DFT results

trigonal Co₈MoWTi₂ [No. 156], pressurized to 6 GPa / PBEsol+DMFT / largest lasting moment of a d shell in the paramagnet: 0.302 μB / largest instantaneous moment of a d shell: 1.775 μB / mass enhancement of the quasiparticles: 1.404
hexagonal Bi₂NiMn₆ [No. 189] / PBEsol (remark: not the ground state) / elastic constant C13: 55.03 GPa / elastic constant C33: 65.41 GPa / elastic constant C44: 39.56 GPa / largest spin moment on one atom: 3.358 μB / Poisson's ratio (Hill average): 0.343 / longitudinal speed of sound in a polycrystal: 3.270 km/s
orthorhombic In₂Au₃ [No. 70] / r²SCAN-L / density of states within about 0.2 eV of the Fermi level: 0.307 states/eV per atom / energy relative to the P-3m1 structure: 41.98 meV/atom
LaSiBi2 [P4/mmm], on the lattice of LaGeBi2 / PBEsol / bulk modulus: 59 GPa
tetragonal IrNiBaSi₂ [No. 119] / SCAN+rVV10 / volume: 19.6 Å³ per atom
triclinic Zr₂TiHfO₂ [No. 1], pressurized to 1.5 GPa / r2SCAN / lattice constant a: 5.994 Å / lattice constant b: 5.996 Å / lattice constant c: 6.349 Å / density: 8.242 g/cm³ / mean distance to the nearest neighbour: 2.231 Å / shortest distance from Zr to its first shell of neighbours: 2.248 Å
orthorhombic Sn₂SrSe₃ [No. 71], uniaxial [010] strain of -2.4% / HSE06 / volume: 28.1 Å³ per atom
HfTaZr2Ge2 [P4mm] / MS-B86bl / volume: 18.7 Å³ per atom
YSc4GaN6 [P2/m] / SevenNet-l3i5 (machine-learned potential) / volume: 11.8 Å³ per atom
Pt2NiCo3 [C2/m] / rVV10 / density of states within about 0.2 eV of the Fermi level: 1.147 states/eV per atom / spin polarisation near the Fermi level: -68.50 % / largest spin moment on one atom: 1.808 μB
Na2LiWO3Br3 [R3] / DSH / calculated smallest direct gap: 5.074 eV
triclinic Sn₄SiCGe₄ [No. 1], pressurized to 4 GPa / PET-OMat-S+D3(BJ) (machine-learned potential) / volume: 22.6 Å³ per atom
monoclinic Mo₈Cr₂Ta [No. 12], lattice fixed to that of TaW₂Mo₈ / PBEsol / calculated band gap: 0.00 eV
Pt2PbGe2 [P63/mmc] / LDA / calculated band gap: 0.00 eV
Ga7AlAs2Sb6 [Pm], +0.8% biaxial strain in the (001) plane / PET-OMAD-S+D3(BJ) (machine-learned potential) / volume: 26.3 Å³ per atom
monoclinic Ti₄N₃SO [No. 8], ε_biax = +1.6% in the (001) plane / r2SCAN / density of states within about 0.2 eV of the Fermi level: 0.416 states/eV per atom / energy relative to the unstrained cell: 7.017 meV/atom / mean in-plane stress, positive in tension: 5.998 GPa
tetragonal MnBeS₂ [No. 122], pressurized to 3 GPa / r2SCAN / mean electron mass: 1.63 electron masses
rhombohedral VY₃O₆ [No. 146] / CHGNet 0.3.0 (machine-learned potential) / shear modulus (Hill average): 33.87 GPa / Young's modulus (Hill average): 93.44 GPa / elastic constant C11: 201.1 GPa / elastic constant C12: 132.3 GPa / elastic constant C13: 97.81 GPa / elastic constant C33: 142.3 GPa
FeCoPd4Ni5 [Cm], +3% biaxial strain in the (001) plane, other dimensions held / BEEF-vdW / density of states within about 0.4 eV of the Fermi level: 1.144 states/eV per atom / spin polarisation near the Fermi level: -66.20 % / largest spin moment on one atom: 2.993 μB
trigonal In₂Ga₂As₃Sb [No. 156] / PBEsol / lowest optical phonon at the zone centre (negative if imaginary): 35.19 cm⁻¹
tetragonal Mn₄PbSe₂Te₃ [No. 119] / PBEsol / energy of formation: -0.02 eV per atom
rhombohedral SnIn₂PdO₆ [No. 146] / r2SCAN / density: 7.257 g/cm³ / mean distance to the nearest neighbour: 2.104 Å / lattice constant a: 5.474 Å / lattice constant c: 14.57 Å / mean distance from the Pd site to its 6 nearest neighbours: 2.236 Å
cubic NiPt₇ [No. 225], ferromagnetic (111) planes stacked antiferromagnetically / r2SCAN / density of states within about 0.4 eV of the Fermi level: 1.183 states/eV per atom / largest spin moment on one atom: 1.078 μB
monoclinic Nb₂O₅ [No. 12], +2.25% shear deformation between [100] and [010] / r2SCAN / calculated smallest direct gap: 3.122 eV [expt.: unstrained Nb2O5 (orthorhombic T-phase, Pbam): band gap = 3.42 eV (powder, UV-vis spectroscopy)]
monoclinic C₂As₂F₁₂N₂Te₄ [No. 14], pressurized to 3 GPa / PET-MAD-S 1.6+D3(BJ) (machine-learned potential) / volume: 16.2 Å³ per atom
tetragonal PtCo₈ [No. 139], uniaxial [110] strain of -0.5% / PBEsol / volume: 11.0 Å³ per atom
orthorhombic Sn₃Fe₃Mn₂ [No. 47] / r2SCAN / volume: 16.3 Å³ per atom
monoclinic Co₄Pt₄Si₃Ge [No. 6] / PBEsol / volume: 12.6 Å³ per atom
tetragonal Fe₂C [No. 140], pressurized to 8 GPa / LDA / density of states within about 0.2 eV of the Fermi level: 1.046 states/eV per atom / spin polarisation near the Fermi level: -16.25 % / largest spin moment on one atom: 1.411 μB
orthorhombic HfAu₂K₂Te₄ [No. 21] / LAK / hole mass (harmonic mean over directions): 0.618 m_e / median energy of the optical transitions: 3.633 eV
rhombohedral AuYTe₂ [No. 166] / PBEsol / energy of formation: -0.66 eV per atom
rhombohedral Sc₈AsP₃S₄ [No. 166] / r²SCAN+SOC / density of states within about 0.4 eV of the Fermi level: 0.367 states/eV per atom